Compound	Space group	Case	Theory	Remark	Result	lab value
K$_{2}$PtC$_{2}$	P$\bar{3}$m1, trigonal	-	DFT-PBEsol	without LO-TO splitting	highest zone-center phonon frequency 1811 cm⁻¹	highest zone-centre phonon = 1840 cm⁻¹ (powder, Raman)
SrZn2P2	P-3m1	-	HSE06@PBE	-	calculated band gap 1.51 eV	band gap = 1.7 eV (powder, diffuse reflectance)
Ru$_{2}$CuNi	Pmmm, orthorhombic	-	DFT-PBE	-	volume 12.7 Å³ per atom	-
Sr$_{2}$CoWS$_{6}$	Fm$\bar{3}$m, cubic	pressurized to 4 GPa	rVV10	-	calculated band gap 0.00 eV	-
TaSi$_{5}$Ge$_{6}$	P$\bar{4}$m2, tetragonal	-	PET-OMat-S (machine-learned potential)	-	volume 22.6 Å³ per atom	-
Ba$_{2}$SrTi$_{3}$O$_{9}$	Amm2, orthorhombic	-0.75% axial strain in the [100] direction	MACE-MPA-0 (machine-learned potential)	-	energy relative to the unstrained cell 0.442 meV/atom; uniaxial stress, positive in tension -1.429 GPa	-
ReSSe	-	sheet, on the lattice of WSSe	revPBE	-	density of states within about 0.2 eV of the Fermi level 1.101 states/eV per atom	-
ScIn3O6	P-3m1	-	DFT (LDA)	doubtful: it includes the strain energy of another functional's geometry	formation energy -2.20 eV per atom	-
Th$_{2}$CeO$_{6}$	Immm, orthorhombic	under uniaxial strain of +1.6% in the [001] direction, other dimensions fixed	DFT (r2SCAN)	-	mean distance to the nearest neighbour 2.401 Å; shortest distance from Ce to its first shell of neighbours 2.392 Å; longest distance from Ce to its first shell of neighbours 2.401 Å	-
SnHfS4	P-3m1	on the lattice of SnPtS4	DFT (LDA)	doubtful: the gap is so narrow that the bands may be crossed or inverted	calculated band gap 0.13 eV	-
K$_{2}$MoCl$_{6}$	Fm$\bar{3}$m, cubic	-	DFT-PBEsol	-	net magnetic moment 0.22 μB per atom	-
SnCO$_{4}$	I$\bar{4}$, tetragonal	-	DFT (r2SCAN)	-	calculated band gap 3.51 eV	-
TiTaO$_{4}$	P$\bar{4}$m2, tetragonal	in the YTaO$_{4}$ lattice	DFT (r2SCAN)	-	density of states within about 0.2 eV of the Fermi level 0.326 states/eV per atom; spin polarisation near the Fermi level 83.02 %; largest spin moment on one atom 0.609 μB	-
Be$_{10}$ZnCdO$_{12}$	P1, triclinic	under biaxial strain of +3% in the (010) plane	DFT-PBE	-	volume 8.4 Å³ per atom	-
Mo$_{4}$SSe$_{7}$	P3m1, trigonal	under biaxial strain of -1.6% in the (0001) plane	optB88-vdW	-	mean electron effective mass 0.54 electron masses	-
β-Si$_{3}$N$_{4}$	P6$_{3}$/m, hexagonal	+1.5% axial strain in the [11$\bar{2}$0] direction	GFN1-xTB (tight binding)	-	energy relative to the unstrained cell 1.853 meV/atom; uniaxial stress, positive in tension 3.522 GPa	-